AgCrTe2 (space group R-3m), (11-20) surface, 7.9 Å film by HSE06 -> maximum atom-resolved spin moment 3.627 μ_B
CuTa2O6 (space group No. 2) by SCAN0 -> maximum atom-resolved spin moment 0.805 μ_B
FeWO4Cl (space group No. 129), free-standing 2D crystal, 2 layers by HSE06 (remark: not the ground state) -> maximum atom-resolved spin moment 4.181 μ_B
RbCrC2O6 (space group No. 148) by PBEsol -> maximum atom-resolved spin moment 2.523 μ_B
rhombohedral CrCl3, free-standing 2D crystal, 1 layer by HSE06 -> maximum atom-resolved spin moment 2.777 μ_B
NaMnCl3 (space group No. 148) by PBEsol -> maximum atom-resolved spin moment 4.426 μ_B
K6Na6Pt6SbTe11 (space group No. 8) by TM -> maximum atom-resolved spin moment 0.205 μ_B
H4MnO2Cl2 (space group No. 12) by LDA+U (remark: not the ground state) -> maximum atom-resolved spin moment 4.169 μ_B
MnAl (space group No. 221) by HSE06 -> maximum atom-resolved spin moment 3.732 μ_B [measured: MnAl (τ, P4/mmm): ordered moment 1.94 μB (for Mn)]
MoSn2O6 (space group No. 136) by r2SCAN+D3(BJ) -> maximum atom-resolved spin moment 1.254 μ_B
Sc2In10CN11 (space group P1) by OFR2 -> maximum atom-resolved spin moment 0.439 μ_B
elpasolite K2NaCrF6, (110) facet, 8.8 Å film by PBEsol -> maximum atom-resolved spin moment 2.488 μ_B
CuSiO3 (space group No. 51) by PBEsol+SOC (remark: not the ground state) -> maximum atom-resolved spin moment 0.633 μ_B, maximum on-site orbital magnetic moment (absolute value) 0.035 μ_B
MnI2O6 (space group No. 4) by PBEsol (remark: not the ground state) -> maximum atom-resolved spin moment 4.307 μ_B [measured: ordered moment 4.47 μB (for Mn, 1.6 K, neutron powder diffraction)]
Cs2IrCl4Br2 (space group No. 139), (100) facet, 11.1 Å film by HSE12 -> maximum atom-resolved spin moment 0.702 μ_B
Na2Te3Mo3O16 (space group No. 5), Li_i (q = 0) defect, 24-atom cell by PBEsol (remark: doubtful: the result may have an error that comes from the set-up or the analysis) -> maximum atom-resolved spin moment 0.251 μ_B